Calculated properties

We ran r2SCAN meta-GGA on monoclinic Ga<sub>3</sub>Al<sub>3</sub>As<sub>2</sub>P<sub>4</sub> (space group Cm, no. 8) and found that its calculated E<sub>gap</sub> is 1.7 eV.
When α-quartz SiO<sub>2</sub> (space group P3<sub>2</sub>21, no. 154) is calculated with HSE06 hybrid DFT, the calculated E<sub>gap</sub> is 7.7 eV. As measured, SiO2 (P3221) has a band gap of 9.0 eV (quartz, approximate).
When the (010) surface of Hf2Nb3 (space group Fmmm) (9.8 Å film) is calculated with DFT (PBE), the calculated E<sub>gap</sub> is 0.0 eV.
When a 2D slab of monoclinic CaH<sub>4</sub>CdO<sub>4</sub> (space group P2/m, no. 10) (2 layers) is calculated with HSE06@PBE, the calculated E<sub>gap</sub> is 4.4 eV.
We ran DFT-LDA on the (11-20) surface of wurtzite Si<sub>0.5</sub>Ge<sub>0.5</sub> (space group P6<sub>3</sub>mc, no. 186) (9.9 Å film, hydrogen-capped) and found that its calculated E<sub>gap</sub> is 1.3 eV. In the lab, Si0.5Ge0.5 (alloy, amorphous) shows an optical gap of 1.43 eV (film, hydrogenated a-Si,Ge:H, about 50 at.% Ge, magnetron sputtered, Tauc plot).
When orthorhombic La<sub>2</sub>Pt<sub>3</sub>AuSn<sub>4</sub> (space group Amm2, no. 38) is calculated with DFT (PBEsol), the calculated E<sub>gap</sub> is 0.0 eV.
We ran MS2 on hexagonal CsBa<sub>2</sub> (space group P6<sub>3</sub>/mmc, no. 194) and found that its calculated E<sub>gap</sub> is 0.0 eV.
When a 2D slab of 1T-PtSSe (3 layers) is calculated with rev-vdW-DF2, the calculated E<sub>gap</sub> is 0.0 eV.
When cubic InSn (space group Pm-3m, no. 221) is calculated with PBE+D3, the calculated E<sub>gap</sub> is 0.0 eV. In experiments on InSn (phase not stated), the band gap is 0 eV (a metal, no gap).
We ran HSEsol on the (100) surface of orthorhombic ordered GaAs<sub>0.4</sub>Sb<sub>0.6</sub> (space group Imm2, no. 44) (4.2 Å film) and found that its calculated E<sub>gap</sub> is 1.7 eV.
We ran DFT (PBE) on the (100) surface of CaMnFeP2 (space group I-4m2) (3.8 Å film) (remark: doubtful) and found that its calculated E<sub>gap</sub> is 0.0 eV.
When rhombohedral ordered AlTe<sub>0.5</sub>Se<sub>0.5</sub> (space group R3m, no. 160) is calculated with HSE03, the calculated E<sub>gap</sub> is 1.4 eV.
We ran DFT (PBE) on SiGe5N8 (space group I-4) and found that its calculated E<sub>gap</sub> is 2.0 eV.
When a 2D slab of monoclinic ZrTaS<sub>4</sub> (space group P2/m, no. 10) (2 layers) is calculated with DFT-LDA, the calculated E<sub>gap</sub> is 0.0 eV.
When the (11-20) surface of rhombohedral ordered AlP<sub>0.5</sub>As<sub>0.5</sub> (space group R3m, no. 160) (4.0 Å film) is calculated with DFT (PBE), the calculated E<sub>gap</sub> is 2.1 eV.
We ran DFT (PBE) on the (010) surface of Ag2PdO2 (space group Immm) (4.6 Å film) and found that its calculated E<sub>gap</sub> is 0.0 eV.
When a sheet of WSeTe (space group P63mc) (2 layers) is calculated with HSE06@PBE, the calculated E<sub>gap</sub> is 1.1 eV.
When monoclinic NbWO<sub>4</sub> (space group Cm, no. 8) is calculated with PBE+D3(BJ), the calculated E<sub>gap</sub> is 0.0 eV.
We ran DFT (PBE) on cubic Ba<sub>2</sub>TiSnO<sub>6</sub> (space group Fm-3m, no. 225) and found that its calculated E<sub>gap</sub> is 3.1 eV.
We ran DFT (PBE) on monoclinic ordered PdGe<sub>0.5</sub>Si<sub>0.5</sub> (space group P2<sub>1</sub>, no. 4) and found that its calculated E<sub>gap</sub> is 0.0 eV.
When tetragonal PbZrO<sub>3</sub> (space group P4mm, no. 99) is calculated with PBEsol0, the calculated E<sub>gap</sub> is 3.8 eV.
When As1 Cl6 K1 Rb2 (space group Fm3̄m) is calculated with HSE06@PBE, the calculated E<sub>gap</sub> is 4.4 eV.
We ran HSE06 hybrid DFT on the (11-20) surface of rhombohedral ordered AlP<sub>0.5</sub>As<sub>0.25</sub>Sb<sub>0.25</sub> (space group R3m, no. 160) (8.1 Å film) and found that its calculated E<sub>gap</sub> is 1.6 eV.
When SnGeSTe (space group Cm) is calculated with HSE06@PBE, the calculated E<sub>gap</sub> is 0.7 eV.
We ran DFT (PBEsol) on the (100) surface of Hf2CSi (space group Pmn21) (6.4 Å film) and found that its calculated E<sub>gap</sub> is 0.0 eV.
When orthorhombic BN (space group Fmm2, no. 42) is calculated with HSE03, the calculated E<sub>gap</sub> is 4.4 eV. Measurements on BN (h-BN, P63/mmc) find a band gap of 5.9 eV (approximate).
When the (11-20) surface of rhombohedral ordered Cd<sub>0.4</sub>Zn<sub>0.6</sub>S<sub>0.6</sub>Se<sub>0.4</sub> (space group R3m, no. 160) (8.0 Å film) is calculated with HSE06 hybrid DFT, the calculated E<sub>gap</sub> is 3.1 eV.
When a sheet of Bi4S3Te3 (space group C2/m) (2 layers) is calculated with HSE06 hybrid DFT, the calculated E<sub>gap</sub> is 0.5 eV. In experiments on bulk Bi2Te1.5S1.5 (alloy, R-3m), the band gap is 0.2 eV (ARPES at 10-80 K).
We ran HSE06@PBE on orthorhombic Ca<sub>2</sub>PbO<sub>4</sub> (space group Pbam, no. 55) and found that its calculated E<sub>gap</sub> is 2.5 eV. Measurements on Ca2PbO4 (Pbam) find an optical gap of 2.94 eV (from a Tauc plot, at an unstated temperature, by diffuse reflectance, on a powder).
We ran DFT (PBE) on the (100) surface of B19 TiPt (9.3 Å film) and found that its calculated E<sub>gap</sub> is 0.0 eV.
When Zr4InGa (space group P-6m2) is calculated with DFT-LDA, the calculated E<sub>gap</sub> is 0.0 eV.
We ran DFT-LDA on a 2D slab of monoclinic Ga<sub>3</sub>Te<sub>2</sub>Se (space group Cm, no. 8) (2 layers) and found that its calculated E<sub>gap</sub> is 1.3 eV. As measured, Ga3Te2Se (alloy, C2/m) has a band gap of 1.78 eV (nanostructure, room-temperature photoluminescence).